Formula; Symmetry; System; expt.; Method; Remark; Result
In2Ga7BN10; P1; -; -; PET-OMat-S (machine-learned potential); -; average volume per atom 11.8 Å³/atom
Nb2CrMn; Fm-3m; (110) surface, 4.3 Å film; -; r2SCAN; -; total magnetic moment per atom 0.94 μB/atom
LaIrSn3; I4mm; -; -; PBEsol; without LO-TO splitting; highest phonon wavenumber at q = 0 (without LO–TO splitting) 222 1/cm
MnNi2Al4; R-3m; point defect Zn_Ni, 1/8 substitution; -; r2SCAN; doubtful: it includes the strain energy of another functional's geometry; substitutional energy 1.66 eV
Pt2Ni2GeSi; P4mm; point defect Pd_Ni, 1/8 substitution; -; r2SCAN+rVV10; -; substitutional energy 0.24 eV
Mg3Zn2SSe4; C2; -; -; HSE06; doubtful: it includes the strain energy of another functional's geometry; ΔH_mix relative to Zn5SSe4 (I-4) and Mg5SSe4 (I-4) 10.15 meV per atom
Cr2GaSe4; Fd-3m; -; -; HSE06; -; "electronic density of states near the Fermi level (within about 0.4 eV) 0.254 states/eV per atom; spin polarization ratio near the Fermi energy 55.87 %; largest atomic spin magnetic moment 3.326 μB"
CdSnZnO3; P21/m; (010) surface, 4.4 Å film; -; r2SCAN; -; theoretical VBM–CBM gap 1.49 eV
W2CrSe4Te2; P3m1; point defect Te_W^{×} (site 2 of 2), 36-atom host supercell; -; PBEsol; doubtful: the moment doesn't fit the electron count, so bands are partly filled on this k-mesh; "total magnetization of the cell 0.824 μB; largest atomic spin magnetic moment 0.338 μB"
Ag5Se2S; Imm2; -; -; v2-sregTM; -; electronic density of states near the Fermi level (within about 0.2 eV) 0.510 states/eV per atom
Co5PdNi6; Cmmm; -; -; EAM (force field); -; lowest Γ-point phonon frequency excluding acoustic modes (imaginary reported as negative) 129.7 1/cm
PbCdBr2I2; C2/m; -; -; rVV10; -; theoretical VBM–CBM gap 2.08 eV
BaAgSi; P213; point defect Sr_Ba, 1/8 substitution; -; PBEsol; -; electronic density of states near the Fermi level (within about 0.4 eV) 0.506 states/eV per atom
Ti6NbMoC4; R3m; point defect V_Ti^{×} (site 1 of 2), vs. pure elements, 24 atoms/cell; -; PBEsol; -; energy of formation 4.39 eV
Ti4N; Pm-3m; -; -; optPBE-vdW; -; formation energy from the elements -0.79 eV/atom
La4PdZn (101) surface; P4/mcc; slab thickness = 7.0 Å; -; WC; doubtful: it includes the strain energy of another functional's geometry; surface energy σ 1.04 J/m^2
Ba2SrCl6; Immm; La substituting for Sr, 1 in 4; -; mTASK; -; "total magnetization of the cell 1 μB; largest atomic spin magnetic moment 0.521 μB"
YbVO3; Pnma; -; a = 5.566, b = 7.545, c = 5.232 Å (diffraction, on the paper's own axes); PBEsol; -; "cell length a 5.456 Å; cell parameter along the b axis 7.467 Å; unit-cell edge length c 5.197 Å; density 8.533 g/cm3; ⟨dNN⟩ 2.006 Å; minimum atomic pair distance r_min 1.932 Å"
auricupride (AuCu3); -; -; a = 3.747 Å (L1_2, ordered); r2SCAN; -; cell length a 3.733 Å
Hf2N (010) surface; Pnnm; slab thickness = 13.6 Å; -; HSE06; -; work function 3.68 eV
W4C3 (11-20) surface; R-3m; slab thickness = 4.5 Å; -; PBEsol; -; electronic density of states near the Fermi level (within about 0.2 eV) 0.664 states/eV per atom
Hf5TiN5 (100) surface; C2/m; slab thickness = 4.7 Å; -; r2SCAN; -; work function 3.34 eV
PbSnS2; R-3m; point defect In_Sn, 1/7 substitution; undoped PbSnS2 (Pnma): optical gap 1.05 eV; HSE06; -; "theoretical maximum gap around the Fermi energy 0.398 eV; theoretical occupied-unoccupied gap 0.000 eV"
LaGe2TaO8; I-4; point defect In_Ge (site 1 of 2), 1/4 substitution; -; PBEsol; -; substitutional energy 1.83 eV